DFT results

GGA-PBEsol predicts that Rb₂LaAgI₆ (P-3m1) (in the Cs₂LaAgI₆ lattice) (remark: without LO-TO splitting) has a highest zone-center phonon of 150 cm-1.
optPBE-vdW predicts that CrMn₂Ni (P4/mmm) (remark: doubtful; without LO-TO splitting) has a highest zone-center phonon of 277 cm-1.
r²SCAN predicts that Ga₇P₃As₃Sb (R3m) (under uniaxial strain of +2.4% in the [0001] direction) (remark: without LO-TO splitting) has a highest zone-center phonon of 361 cm-1.
Experimentally, BeTe (F-43m) has a highest zone-centre phonon of 461 cm⁻¹ (film, Raman scattering). PET-OMAD-S (machine-learned potential) gives BeTe (F-43m) (remark: without LO-TO splitting) a highest zone-center phonon of 468 cm-1.
HSE12 predicts that KRhSe₂ (R3m) (+3% isotropic strain within the (0001) plane) (remark: without LO-TO splitting) has a highest zone-center phonon of 250 cm-1.
MACE-MPA-0+D3(BJ) (machine-learned potential) gives HfZr₂S₂Se₄ (P3m1) (P = 6 GPa) (remark: without LO-TO splitting) a highest zone-center phonon of 344 cm-1.
r²SCAN gives CsRbTe (P4/nmm) (+3% biaxial strain in the (001) plane) (remark: without LO-TO splitting) a highest zone-center phonon of 77 cm-1.
MACE-MPA-0 (machine-learned potential) predicts that NbPd (Pmma) (in the VPd lattice) (remark: without LO-TO splitting) has a highest zone-center phonon of 307 cm-1.
GGA-PBEsol gives Ti₃Pd₅ (P4/mmm) (-0.8% isotropic strain within the (110) plane) (remark: without LO-TO splitting) a highest zone-center phonon of 273 cm-1.
PET-OMat-S (machine-learned potential) gives CsLiTe (Pnma) (remark: without LO-TO splitting) a highest zone-center phonon of 372 cm-1.
GGA-PBEsol predicts that Ba₂ReH₇ (Cm) ((001) biaxial strain, ε∥ = +1.6%, ε⊥ = 0) (remark: without LO-TO splitting) has a highest zone-center phonon of 1972 cm-1.
vdW-DF-cx gives AgCuGa₂Se₄ (I-42m) (in the AgCuAl₂Se₄ lattice) (remark: without LO-TO splitting) a highest zone-center phonon of 269 cm-1.